According to rigid-ion Morse (force field), iron aluminum oxide (FeAlO3) in No. 155 has a lowest optical phonon at the zone centre (negative if imaginary) of 227.9 cm⁻¹. At the GGA-PBE level, zinc monosulfide in No. 156 shows a static dielectric constant of 9.3. Experimentally, ZnS (F-43m) has a static permittivity of 8.9 (300 K, oscillator fit to infrared reflectivity). According to r²SCAN, the W-Cu compound WCu in No. 166 has a density of states within about 0.2 eV of the Fermi level of 0.590 states/eV per atom and a mean Fermi velocity of 6.032 10⁵ m/s. According to GGA-PBE, LiAgTa2O6 in R3 has a volume of 11.9 Å³ per atom. At the PBE+U level, cesium lithium manganese oxide (CsLiMnO3) in No. 63 shows a formation energy of -1.90 eV per atom. According to r²SCAN, L12 Ir3Ta in No. 221 has a density of states within about 0.2 eV of the Fermi level of 0.315 states/eV per atom, a mean Fermi velocity of 6.535 10⁵ m/s, a shear modulus (Hill average) of 223.7 GPa, a Young's modulus (Hill average) of 553.8 GPa, an elastic constant C11 of 575.8 GPa and an elastic constant C12 of 239.7 GPa. At the GFN1-xTB (tight binding) level, Al2Ga2P3As in No. 38 (sheared by +3.6% between the [001] and [010] axes) shows an energy relative to the unstrained cell of 3.899 meV/atom and a shear stress of 1.640 GPa. At the r2SCAN+D3(BJ) level, Mo3TaS7Te in No. 8 shows a mean distance from the Mo site to its 6 nearest neighbours of 2.460 Å. At the r²SCAN level, SiSeI2 in No. 12 (remark: doubtful: it includes the strain energy of another functional's geometry) shows a formation energy of -0.04 eV per atom. At the GGA-PBEsol level, Ga3AsSb2 in No. 44 (sheared by +5.4% between the [010] and [001] axes) shows an energy relative to the unstrained cell of 10.27 meV/atom and a shear stress of 2.293 GPa. According to rVV10, tungsten molybdenum telluride (WMoTe4) in No. 51 (under uniaxial strain of +1% in the [001] direction, other dimensions fixed) (remark: without LO-TO splitting) has a highest zone-center phonon of 264 cm⁻¹. According to LDA, hafnium zirconium titanium oxide (HfZr2TiO8) in No. 6 (under uniaxial strain of -1% in the [001] direction) has an electron effective mass of 1.01 electron masses. At the revPBE level, the Au-Co-In compound AuCoIn in No. 194 shows a magnetic moment of 0.29 μB per atom. At the GGA-PBEsol level, barium strontium zirconium oxide (BaSrZr2O6) in No. 123 shows an electron effective mass of 0.48 electron masses. According to rev-vdW-DF2, tantalum tungsten sulfide (TaWS4) in No. 187 (+1.5% (0001) biaxial strain) has a density of states within about 0.2 eV of the Fermi level of 0.423 states/eV per atom, an energy relative to the unstrained cell of 6.835 meV/atom and a mean in-plane stress, positive in tension of 3.881 GPa. At the GFN1-xTB (tight binding) level, alpha-trisilicon tetranitride in No. 159 (under an applied pressure of 1.5 GPa) shows a volume of 11.3 Å³ per atom. When Si3N4 (P31c) at ambient pressure is measured, the volume is 10.49 Å³/atom (diffraction).